First-principles data

HfCoGe in Pnma, (201) surface / r²SCAN / work function: 4.0 eV
SrGa5 in P6/mmm, (11-21)-oriented surface / r²SCAN+rVV10 / work function: 3.8 eV
Pd6Ag5Ga in Immm, (011)-oriented surface / r²SCAN / work function: 4.4 eV
Ag2P3O9 in P63/mcm, (10-10)-oriented surface / r²SCAN / work function: 6.7 eV
Ho3Tl in Pm-3m, (111)-oriented surface / r²SCAN / work function: 3.6 eV
Zr6RuO in P-1, (213)-oriented surface / r²SCAN / work function: 3.4 eV
LaGd2Ni9 in R-3m, (0001)-oriented surface / r²SCAN / work function: 3.1 eV
GdCoSi in Pnma, (101)-oriented surface / r²SCAN / work function: 2.7 eV
NdB6 in Pm-3m, (110)-oriented surface / r²SCAN / work function: 3.7 eV; vs lab value: work function = 3.16 eV (single crystal, (110) face, 295 K, photoemission)
ThMo2Ge2C in P4/mbm, (112)-oriented surface / r²SCAN+rVV10 / work function: 4.1 eV
Heusler Ni2NbGa, (331)-oriented surface, no spin / r²SCAN / work function: 4.7 eV
Ti3ZnO in Cmcm, (130)-oriented surface / r²SCAN / work function: 3.9 eV